| Crystal | Symmetry | Case | Functional | Remark | Result | measured |
|---|---|---|---|---|---|---|
| cubic RhPt | Pm3̄m | - | PBEsol | - | density of states within about 0.2 eV of the Fermi level 1.654 states/eV per atom; mean Fermi velocity 3.280 10⁵ m/s | - |
| rhombohedral ordered In₀.₄Ga₀.₆As₀.₈Sb₀.₂ | R3m | - | PBEsol | - | volume 26.0 Å³/atom | - |
| cubic RbVCl₆ | F4̄3m | cell parameters taken from KVCl₆ | HSE06 | - | computed band gap 2.00 eV | - |
| rhombohedral KNbO3 | R3m | +1% uniaxial strain along [1-100] | r²SCAN | doubtful: the cells may differ in a second way, such as a distortion that only some of them made, so their differences needn't come from the stated change | lattice constant c 6.956 Å; shortest distance from Nb to its first shell of neighbours 1.868 Å; longest distance from Nb to its first shell of neighbours 2.201 Å; mean transverse strain -0.403 % | - |
| KTlS5 | Cm | - | PBEsol | - | transverse speed of sound in a polycrystal 1.412 km/s; elastic Debye temperature 157.6 K | - |
| monoclinic Al₂SSeTe | Cm | - | mTASK | - | electron effective mass 0.46 m_e | - |
| rhombohedral SrMgC₂O₆ | R3̄ | (0001) plane strained biaxially by +1% | r²SCAN+D3(BJ) | - | energy relative to the unstrained cell 1.399 meV/atom; mean in-plane stress, positive in tension 1.971 GPa | - |
| tetragonal LaPdInGa₂ | I4̄m2 | - | HSE06 | - | volume 21.1 Å³/atom | - |
| orthorhombic BaInSi₂Ge | Imm2 | - | PBEsol | - | volume 23.5 Å³/atom | - |
| orthorhombic CuGaSTe | I2₁2₁2₁ | - | PBEsol | without LO-TO splitting | highest zone-center phonon 297 cm-1 | - |
| orthorhombic YNiB₂ | Amm2 | at p = 4 GPa | OFR2 | - | volume 13.1 Å³/atom | - |
| monoclinic ordered Sc₀.₅Al₀.₅BN₂ | Pm | - | mTASK | - | hole mass (harmonic mean over directions) 1.304 m_e | - |
| La3Au3Bi2SbH3 | R3 | - | PBEsol | - | bulk modulus 72 GPa | - |
| orthorhombic Sn₇C | Pmm2 | - | LDA | - | volume 27.6 Å³/atom | - |
| rhombohedral NaScPb₂O₆ | R3 | - | r²SCAN | - | computed band gap 1.31 eV | - |
| layered lithium cobalt oxide | - | +2.4% [11̄00] uniaxial strain | r²SCAN | without LO-TO splitting | highest zone-center phonon 602 cm-1 | unstrained LiCoO2 (rhombohedral layered, R-3m): highest zone-centre phonon = 595 cm⁻¹ (Raman spectroscopy) |